Calculated properties

compound & symmetry & case & method & remark & result & measured \\
\hline
PtSnHfS6 & P3m1, trigonal & - & LDA (VWN) & - & calculated Eg^dir 1.303 eV & - \\
Al2Y2Sc3N7 & R-3m, rhombohedral & - & optB88-vdW & - & calculated band-gap energy 0.29 eV & - \\
ZnCo2Sc3 & P4/mmm, tetragonal & - & N12 & - & N(E) within ~0.4 eV of EF 0.652 states/eV per atom; spin polarization near the Fermi level 3.91 %; largest single-site spin moment (m_max) 0.230 μB & - \\
Cu3AsS4 & P-43m, cubic & pressurized to 0.5 GPa & GGA-PBEsol & - & volume per atom 17.8 Å³/atom & Cu3AsS4 (Pmn21) at ambient pressure: volume 18.27 Å³/atom (diffraction) \\
PtAlPb & F-43m & - & r²SCAN & - & ρ_calc 11.22 g/cm3; average nearest-neighbor distance 2.742 Å; unit-cell parameter a 6.333 Å; average of the 4 shortest interatomic distances from the Pb site 2.742 Å & - \\
TlHg2LiSe4 & I-42m, tetragonal & - & HISS & - & volume per atom 27.8 Å³/atom & - \\
FeCo2In4 & I4/mmm & - & GGA-PBEsol & doubtful & lowest optical phonon frequency at Γ (imaginary shown as negative) 48.13 1/cm & - \\
Ta2Y2La3O12 & Cm, monoclinic & - & r²SCAN & - & E_f -3.57 eV/atom & - \\
TiPt6Si4 & P-6m2 & - & optB88-vdW & - & E_f -0.61 eV/atom & - \\
WSc6O12 & R-3, rhombohedral & - & HSE06 & - & calculated band-gap energy 4.67 eV & - \\
Ga5InTe3Se3 & Cm, monoclinic & +1% [010] uniaxial strain & rVV10 & - & lowest optical phonon frequency at Γ (imaginary shown as negative) 40.54 1/cm & - \\
VMg4O5 & I4/m, tetragonal & - & LDA+SOC & not the ground state & me* 0.36 m_e & - \\
Heusler InPd2Zr & - & - & PET-OMat-S (machine-learned potential) & - & lowest optical phonon frequency at Γ (imaginary shown as negative) 64.97 1/cm & - \\
Cs2HgGeSe4 & I-42m & - & GGA-PBEsol & - & calculated band-gap energy 1.49 eV & - \\
Pd2VHf2 & I4/mmm, tetragonal & - & LDA & doubtful: it includes the strain energy of another functional's geometry & enthalpy of mixing ΔH_mix from the I4/mmm end members V3Pd2 and Hf3Pd2 -7.510 meV atom⁻¹ & - \\
NiC2N2S2 & C2/m, monoclinic & - & optB88-vdW & - & E_f 0.08 eV/atom & formation enthalpy 22.8 kcal/mol (298 K) \\
SrCaO2 & I41/amd & -1.5% uniaxial strain along [110] & rigid-ion Morse (force field) & - & volume per atom 15.2 Å³/atom & - \\
Ag5Pt & Cmmm, orthorhombic & - & SevenNet-l3i5 (machine-learned potential) & - & E_f 0.02 eV/atom & - \\
MnCdP & P4/nmm, tetragonal & - & GGA-PBEsol & - & calculated band-gap energy 0.00 eV & - \\
Ir2CuZn4 & Cmmm & - & GGA-PBEsol & - & bulk modulus 169 GPa & - \\
InRbPH & P63mc, hexagonal & - & GGA-PBEsol & - & me* 0.12 m_e & - \\
Ta2NbC2 & R-3m, rhombohedral & - & GGA-PBEsol & - & E_f -0.68 eV/atom & - \\
CaLi2 & Fd-3m & - & LDA (VWN) & - & N(E) within ~0.2 eV of EF 0.844 states/eV per atom & - \\
GeS & P3m1, trigonal & (0001) in-plane biaxial strain of +2% & r²SCAN+rVV10 & - & unit-cell parameter a 3.535 Å; c-axis lattice parameter 4.430 Å; ρ_calc 3.626 g/cm3; average nearest-neighbor distance 2.435 Å; shortest Ge–neighbor distance in the first coordination shell 2.435 Å; distance from Ge to its farthest first-shell neighbor 2.435 Å & unstrained GeS (amorphous): density 3.31 g/cm³ (freshly precipitated powder) \\
MnCr2Ta & F-43m, cubic & (111) in-plane biaxial strain of +2.4% & r²SCAN & - & unit-cell parameter a 5.936 Å; ρ_calc 10.81 g/cm3; average nearest-neighbor distance 2.474 Å; shortest Cr–neighbor distance in the first coordination shell 2.456 Å; distance from Cr to its farthest first-shell neighbor 2.608 Å; strain perpendicular to the (111) plane -2.333 % & - \\
MgHfPtZn & F-43m & - & rSCAN & - & N(E) within ~0.2 eV of EF 0.434 states/eV per atom; average vF 4.589 10⁵ m/s & - \\
Zn4Sr2Ba2Si3Ge & I4mm, tetragonal & - & PET-OMAD-S (machine-learned potential) & - & bulk modulus 39 GPa & - \\
ordered Sn0.6Si0.3Ge0.1 & R3m, rhombohedral & +1% [11-20] uniaxial strain & r²SCAN+rVV10+SOC & - & strain energy per atom 0.785 meV atom⁻¹; applied uniaxial stress (σ > 0 for tension) 0.877 GPa & - \\
CuHfSc2 & P4/mmm, tetragonal & +1% [001] uniaxial strain, lateral dimensions fixed & HSE06 & - & calculated band-gap energy 0.00 eV & - \\
Ag5Cr & Cmmm, orthorhombic & - & GGA-PBEsol & - & volume per atom 16.5 Å³/atom & - \\
Rb2TeCl6 & I4/m, tetragonal & - & LDA & - & bulk modulus 22 GPa & - \\
Zr4C3N & P4/mmm, tetragonal & - & MS0 & - & E_f -1.17 eV/atom & - \\